Calculated properties

r2SCAN+U+rVV10 run on KNiBr3 (space group Pnma) finished: magnetic moment per atom = 0.00 μ_B/atom
r²SCAN run on NiAs-type TiTe (space group P6₃/mmc), without spin polarization finished: modulus of rigidity = 49 GPa, Young's modulus (Y) = 124 GPa
PET-MAD corrected by r2SCAN, by classical dynamics at 300 K run on monoclinic HfBaSiO₅ (space group C2/c), temperature: 1200 finished: coefficient of linear thermal expansion (CLTE) at room temperature from MD simulations using a DFT-corrected machine-learning potential = 10.1 ×10⁻⁶ K⁻¹
r2SCAN+rVV10 run on hexagonal MgSrS₂ (space group P6₃mc) finished: cell volume per atom = 25.6 A^3/atom
r2SCAN+rVV10 run on hexagonal Tc₃Nb₃Li₂Te₆ (space group P-6) finished: formation energy from the elements = -0.53 eV per atom
r2SCANh run on rhombohedral Hf₈Lu₃La₅O₂₈ (space group R3m) finished: computed minimum direct band gap = 3.38 eV, ρ = 8.67 g/cm3
r2SCAN+rVV10 run on PbCl2 (space group P-62m) finished: cell volume per atom = 25.0 A^3/atom; vs expt.: PbCl2 (Pnma): volume = 25.91 Å³/atom (diffraction)
HSEsol run on orthorhombic ZnLu₂SrO₅ (space group Immm) finished: magnetic moment per atom = 0.00 μ_B/atom
GGA-PBE run on cubic TiO (space group Fm-3m) finished: computed energy gap = 0.00 eV
r²SCAN run on rhombohedral CrNiCa₃O₆ (space group R-3c) finished: formation energy from the elements = -2.58 eV per atom
r²SCAN run on orthorhombic PtMgSi (space group Pnma) finished: ρ = 8.56 g/cm3, formation energy with respect to competing phases = 2 meV per atom, cohesion energy = 4.79 eV per atom, density of states at the Fermi level = 0.27 per eV per atom
HSE run on hexagonal Cu₃Na₂KTe₃ (space group P6₃/mmc) finished: computed energy gap = 1.72 eV
r²SCAN run on monoclinic Rh₅B₂ (space group C2/c) finished: computed energy gap = 0.00 eV
r2SCAN+rVV10 run on cubic Cu₃La₃Sb₄ (space group I-43d) finished: ρ = 7.63 g/cm3, formation energy with respect to competing phases = -17 meV per atom, cohesion energy = 4.59 eV per atom
r²SCAN run on orthorhombic NbY₂SiN₅ (space group Ima2) finished: magnetic moment per atom = 0.00 μ_B/atom
r2SCAN+rVV10 run on RbXeBr3 (space group P213) finished: ρ = 3.61 g/cm3, formation energy with respect to competing phases = 144 meV per atom, cohesion energy = 1.80 eV per atom
r2SCAN+U run on monoclinic MnCu₃O₄ (space group C2/m) finished: cell volume per atom = 11.2 A^3/atom
r2SCAN, from the elastic constants run on monoclinic FeCoS₄ (space group P2₁/c) finished: longitudinal sound velocity vl (polycrystalline average) = 7.27 km s⁻¹, transverse elastic wave velocity vt of the polycrystalline material = 4.45 km s⁻¹, Debye temperature (TD) derived from the elastic tensor = 611 K
HSE run on triclinic Ta₂Hf₃Zn₂O₁₃ (space group P1), without spin polarization finished: computed energy gap = 5.04 eV
r²SCAN run on cubic CoKH₃ (space group Pm-3m) finished: ρ = 3.51 g/cm3, formation energy with respect to competing phases = 221 meV per atom, cohesion energy = 2.53 eV per atom
r²SCAN run on tetragonal HfB₂O₅ (space group P4/nbm) finished: formation energy from the elements = -3.02 eV per atom
r²SCAN run on β-Zr₂N₂S finished: B0 = 171 GPa
optB86b-vdW run on orthorhombic LiHS·H₂O (space group Cmc2₁) finished: computed electronic band gap of an unsupported layer = 3.98 eV
GGA-PBEsol run on SmSbTe (space group P4/nmm) finished: ρ = 7.90 g/cm3, density of states at the Fermi level = 0.23 per eV per atom
GGA-PBE run on cubic HgNd₃N (space group Pm-3m) finished: formation energy from the elements = -0.75 eV per atom
r²SCAN run on K2Cd2BP3 (space group Cmcm) finished: cell volume per atom = 27.3 A^3/atom
GGA-PBE run on monoclinic CrCsI₃ (space group C2/c) finished: maximum local moment m_max = 3.59 μ_B, spontaneous magnetization = 0.00 T, FM stabilisation energy against the most favourable competing order = -17 meV per magnetic atom; vs expt.: CrCsI3 (β, Pbcn): ordered moment = 3.16 μB (for Cr, 1.2 K, neutron diffraction)
r²SCAN run on rambergite (MnS) finished: magnetic moment per atom = 0.00 μ_B/atom
a learned potential, on a structure that the potential relaxed and DFT didn't run on hexagonal NbSc₂LiC₂ (space group P6₃/mmc) finished: equilibrium volume V0 from ML force field relaxation only (no DFT relaxation) = 15.94 A^3/atom, MLFF formation energy E_form of the MLFF-optimised structure without DFT re-optimisation = -0.536 eV per atom, ML-potential decomposition energy (negative if stable, structure relaxed by the potential and not by DFT) = 44 meV per atom
r²SCAN run on monoclinic VCsP₂S₇ (space group C2) finished: magnetic moment per atom = 0.00 μ_B/atom
r2SCAN+rVV10 run on tetragonal MnLi₂I₄ (space group I-42m) finished: magnetic moment per atom = 0.00 μ_B/atom
r²SCAN run on orthorhombic NiSc₅Si₂ (space group Ima2) finished: maximum local moment m_max = 0.07 μ_B, spontaneous magnetization = 0.04 T, absolute spin polarisation at the Fermi level = 24 %, FM stabilisation energy against the most favourable competing order = 1 meV per magnetic atom